Simulation summary

According to PET-MAD-S 1.6 (machine-learned potential), rhombohedral Bi [R-3m] (-0.75% (0001) biaxial strain) has an average volume per atom of 36.6 A^3/atom. Experimentally, unstrained Bi (R-3m) has a volume of 34.99 Å³/atom (4 K, diffraction).
At the LDA level, IrAgCu [Imm2] (at 3 GPa) shows an average volume per atom of 13.6 A^3/atom.
At the LAK level, ordered CdS0.5Se0.5 [P-4m2] shows an average volume per atom of 28.5 A^3/atom.
At the LDA level, MoS4V [P-6m2] (at a pressure of 0.5 GPa) (remark: doubtful) shows an average volume per atom of 16.1 A^3/atom.